DFT results

ordered Si0.5Ge0.5 (Imm2, No. 44), biaxially strained by +2% in the (001) plane, cell otherwise fixed by GFN1-xTB (tight binding) -> strain energy 9.932 meV atom⁻¹, mean in-plane stress (negative in compression) 3.242 GPa
Al2GaInO6 (Cm, No. 8), biaxially strained by +4.5% in the (100) plane, cell otherwise fixed by GGA-PBEsol -> electron effective mass 0.26 mₑ
Mn4Li4PAs3 (P4mm, No. 99) by GGA-PBEsol -> average volume per atom 15.0 Å3/atom
WMoN2 (P63/mmc), -1.5% biaxial strain in the (0001) plane by GGA-PBE -> lowest Γ-point phonon frequency excluding acoustic modes (imaginary reported as negative) 78.18 cm⁻¹
AlNi6Pd (P4/mmm, No. 123), biaxially strained by +0.8% in the (001) plane by GGA-PBEsol -> lattice strain perpendicular to the (001) planes -1.035 %
Ni6Ge2P (P-62m), at 6 GPa by GGA-PBEsol -> volumetric change -2.766 %
Al2InSc2N5 (R-3m, No. 166), +4.5% [11-20]/[1-100] shear strain by GGA-PBE -> calculated bandgap energy 0.82 eV
HfTi2CN2 (I4/mmm, No. 139) by PET-OMat-S (machine-learned potential) -> VRH shear modulus G 167.1 GPa, Young's modulus (Voigt–Reuss–Hill average) 410.7 GPa, stiffness matrix element C11 457.9 GPa, stiffness matrix element C12 150.2 GPa, stiffness matrix element C13 121.8 GPa, stiffness matrix element C33 575.8 GPa
TaK2F4Cl2 (P4/mmm, No. 123) by DFT-LDA (remark: doubtful: it includes the strain energy of another functional's geometry) -> enthalpy of formation -2.27 eV per atom
SnSi5 (P3m1, No. 156) by GGA-PBEsol -> enthalpy of formation 0.10 eV per atom
TaZrSi4 (F222, No. 22), +3% [001] uniaxial strain by GGA-PBEsol -> longest center-to-vertex distance in the Zr coordination polyhedron 3.316 angstrom, avg. transverse strain εT -0.577 %
In5P2As2Sb (Imm2) by PET-MAD-S 1.6 (machine-learned potential) -> enthalpy of formation -0.33 eV per atom
18R-zinc sulphide by GGA-PBEsol -> average volume per atom 19.2 Å3/atom; vs experiment: ZnS (8-layer polytype, P63mc): volume 19.71 Å³/atom (diffraction)
Ni4PdPtMn2 (Pmmm, No. 47) by GGA-PBEsol -> enthalpy of formation -0.14 eV per atom
SnGeSi4N8 (Pm, No. 6) by rVV10 -> electron effective mass 0.41 mₑ
InBr, sheet by revPBE -> EA 2.48 eV